DFT results

compound  space group  system  lab value  theory  mean atomic volume [A^3/atom]
Na<sub>2</sub>SnTeO<sub>6</sub>  R3  -2% [0001] uniaxial strain  unstrained Na2SnTeO6 (P21/c): volume = 11.35 Å³/atom (diffraction)  PBEsol  13
YScBi2O8  P2  -  -  r2SCAN  13
AgRhS<sub>2</sub>  P-3m1  -  -  r²SCAN+D3(BJ)-ATM  17
Sr<sub>3</sub>Al<sub>2</sub>As<sub>3</sub>P  C2  -1.2% [100] uniaxial strain  -  BEEF-vdW  27
GeC  P42/mnm  -  -  PBEsol  12
scandium orthotantalate  C2/c  -  -  r2SCAN  11
Ga<sub>2</sub>Al<sub>2</sub>AsSb<sub>3</sub>  P3m1  -  -  optPBE-vdW  29
CsK2CeCl6  R3  -  -  PBE0  38
K2MgGeTe4  I-42m  -  -  r2SCAN  34
Ca<sub>2</sub>HfS<sub>4</sub>  I4/mmm  -  -  PET-OMat-S (machine-learned potential)  25
Co<sub>2</sub>MnAl  P4/mmm  -  -  SevenNet-0 (machine-learned potential)  12
CoAl4  I4/m  -  -  EAM (force field)  15